First-principles data

At the r²SCAN+rVV10 level, Ga3Bi5 in R3m shows a magnetization M of 0.0 μ_B/atom.
According to r2SCAN, Rh2Nb4O15 in C2/c has a magnetization M of 0.0 μ_B/atom.
According to r2SCAN, ZrFeRu2B2 in P-6m2 has a magnetization M of 0.0 μ_B/atom.
According to r²SCAN+rVV10, Mn2InTiTe5 in P1 has a magnetization M of 0.0 μ_B/atom.
At the r2SCAN level, Ag3VO4 in I-42m shows a magnetization M of 0.0 μ_B/atom.
According to r²SCAN+rVV10, KCrSe2 in Fd-3m has a magnetization M of 0.8 μ_B/atom. When KCrSe2 (R-3m) is measured, the saturation moment per atom is 0.6825 μB (in a saturating field, 2 K, vibrating-sample magnetometry).
According to r2SCAN, NaCoMn2S4 in Pmn21 has a magnetization M of 0.8 μ_B/atom.
According to r2SCAN, CaMnO3 (calcium manganite) in Cmcm has a magnetization M of 0.0 μ_B/atom.
At the r²SCAN+rVV10 level, SnRu2Se4 in P21 shows a magnetization M of 0.0 μ_B/atom.
At the r²SCAN+U level, LiMgZnCoMn2O8 in P43 (remark: the magnetic order is undecided) shows a magnetization M of 0.4 μ_B/atom.
At the r²SCAN+U level, SrNiP2O7 in P21/c (remark: the magnetic order is undecided) shows a magnetization M of 0.0 μ_B/atom.
At the r2SCAN level, NiB3 in P21 shows a magnetization M of 0.0 μ_B/atom.
At the r²SCAN+U level, FeIn2AlO6 in Ibca shows a magnetization M of 0.0 μ_B/atom.
At the r²SCAN+rVV10 level, TcClF3 in P-1 shows a magnetization M of 0.0 μ_B/atom.
At the r2SCAN level, ordered Ga0.6Al0.4N in Cmc21 shows a magnetization M of 0.0 μ_B/atom.
According to r²SCAN+rVV10, Rh2OS2 in P2/c has a magnetization M of 0.0 μ_B/atom.